Formula	Space group	Case	Functional	Remark	Result	experimental value
monoclinic CuAgZnSiSe2Te2	#5	-	BEEF-vdW	-	ΔH_mix relative to Cu2ZnSiSe2Te2 (Fmm2) and Ag2ZnSiSe2Te2 (Fmm2) 5.761 meV/atom	-
orthorhombic SrCdH4F8	#22	-	HSE06	-	median ħω of optical transitions 18.34 eV; ΔH_mix relative to SrH2F4 (Fddd) and CdH2F4 (Fddd) 2.450 meV/atom	-
rhombohedral La3Ir8In	#160	Ge_In defect, sublattice concentration 1/4	PBEsol	-	substitution energy E_sub 0.25 eV	-
BaNCOI	Pnma	P substituting for C, 1 in 8	PBEsol	-	substitution energy E_sub 1.08 eV	-
vacancy-ordered double perovskite Cs2TeBr6	#225	Se_Br defect, sublattice concentration 1/24	optPBE-vdW	-	net spin magnetisation per cell 0.999 μB; largest atomic spin magnetic moment 0.444 μB	-
triclinic BaPdI4O12	#1	-	DD-RSH-CAM	-	calculated largest eigenvalue gap in the neighborhood of the Fermi level 5.454 eV; calculated HOMO-LUMO energy gap ΔEHL 5.454 eV	band gap 1.97 eV (UV-vis diffuse reflectance)
rhombohedral LaAlO3	-	vanadium on the La site, sublattice concentration 1/8	TM	doubtful: it includes the strain energy of another functional's geometry	substitution energy E_sub 5.54 eV	-
tetragonal CaRuCoSi2	#119	(100)-oriented surface, 10.0 Å slab	r2SCAN	-	mean NN distance 2.440 Å; distance between the top and bottom atomic planes of the slab 8.196 Å; shortest interatomic distance 2.240 Å	-
Cu3PS4	Pmn21	-	r2SCAN	-	cell parameter a 7.217 Å; lattice parameter b 6.287 Å; c lattice constant 6.036 Å	a = 7.282, b = 6.339, c = 6.075 Å (diffraction, on the paper's own axes)
ScSbSe2Te	Cm	sheet, 3 layers	r²SCAN+D3(BJ)	-	mean NN distance 2.755 Å; out-of-plane distance between the outermost atoms 26.55 Å; avg. interlayer spacing 9.868 Å	-
tetragonal Ti3Nb2Ru5	#123	(101)-oriented surface, 9.0 Å slab	vdW-DF3-opt2	doubtful: it includes the strain energy of another functional's geometry	surface energy σ 3.00 J m⁻²	-
cubic V7Co	#229	Zr_V defect (next to 8 V), sublattice concentration 1/28	r²SCAN+rVV10	-	density of states N(E) averaged over approximately EF ± 0.4 eV 1.236 states/eV per atom	-
rhombohedral ZrNb3C4	#166	neutral Zr_Nb defect (site 1 of 2), 32-atom supercell	PBEsol	-	density of states N(E) averaged over approximately EF ± 0.4 eV 0.323 states/eV per atom	-
Heusler ScPd2In	#225	(110)-oriented surface, 4.6 Å slab	PBEsol	-	density of states N(E) averaged over approximately EF ± 0.2 eV 0.577 states/eV per atom	-
orthorhombic In4NAs3	#38	-	SOGGA	-	density of states N(E) averaged over approximately EF ± 0.4 eV 0.187 states/eV per atom	-
Mg3V2O8	Cmce	Te substituting for Mg (site 2 of 2), 1 in 6	HLE17	-	net spin magnetisation per cell 1.995 μB; largest atomic spin magnetic moment 0.931 μB	-
tetragonal TaNbRu4Co2	#123	neutral Nb_Ta defect, 32-atom cell, chemical potentials of the pure elements	r2SCAN	-	formation energy E_f 0.22 eV	-
monoclinic MgZn3O4	#11	neutral V_Zn defect (site 1 of 3), 32-atom cell, chemical potentials of the pure elements	r²SCAN-L	doubtful: it includes the strain energy of another functional's geometry	formation energy E_f 4.35 eV	-
rhombohedral Ag2Cu3	#166	-	r²SCAN+D4	-	density of states N(E) averaged over approximately EF ± 0.2 eV 0.275 states/eV per atom	-
monoclinic Y5Ga3Ge	#8	-	optB88-vdW	doubtful: it includes the strain energy of another functional's geometry	formation energy per atom -0.68 eV/atom	-
AgAlO2	-	(100) film, about 11 Å thick, with Au for the outermost Ag	HSE06	-	ionization energy 6.81 eV	-
rhombohedral SrSbO3	#146	-	EV93	-	calculated energy gap 2.60 eV	-
Cr3Si-type V3Ge	-	Re_V defect, sublattice concentration 1/24	HSE06	-	density of states N(E) averaged over approximately EF ± 0.4 eV 0.783 states/eV per atom	-
TiMoC	-	(11-20) film, about 8 Å thick, with Hf for the outermost Ti	r2SCAN	-	E_vac − EF 3.29 eV	-